| compound | space group | case | functional | remark | result | expt. |
|---|---|---|---|---|---|---|
| V₂MoS₂Se₄ | P3m1 | - | HSE06 | - | calculated band gap Eg 0.85 eV | - |
| Zr₈Fe₃Pt | C222 | - | r2SCAN | - | average DOS within approximately ±0.4 eV of the Fermi level 0.967 states/eV per atom | - |
| A15 Ta | - | - | PET-OMat-S (machine-learned potential) | - | volume 18.6 Å3/atom | Ta (P-421m): volume = 18.34 Å³/atom (diffraction) |
| Mg₃IrAu₂ | P4/mmm | - | PBEsol | - | c33 123.5 GPa; c44 68.11 GPa; polycrystalline Poisson's ratio ν (Hill average) 0.317; longitudinal sound velocity vl (polycrystalline) 3.915 km s⁻¹; speed of sound (shear waves, polycrystal) 2.027 km s⁻¹; ΘD (elastic) 266.3 K | - |
| GdVO4 | I41/amd | +1.5% biaxial strain in the (100) plane | HSE06 | - | largest on-site spin moment 6.845 Bohr magnetons | - |
| Sc₄VP₅ | Immm | - | r2SCAN | - | average DOS within approximately ±0.2 eV of the Fermi level 0.267 states/eV per atom; electron spin polarization in an energy window around EF 59.28 %; largest on-site spin moment 1.818 Bohr magnetons | - |
| Hf4NiSb | P4/mcc | - | PBEsol | - | lowest zone-center optical phonon frequency (negative if imaginary) 55.85 1/cm | - |
| Y₄CoRhPd | P2/m | - | SevenNet-l3i5 (machine-learned potential) | without LO-TO splitting | highest-frequency Γ mode without LO–TO splitting 180 1/cm | - |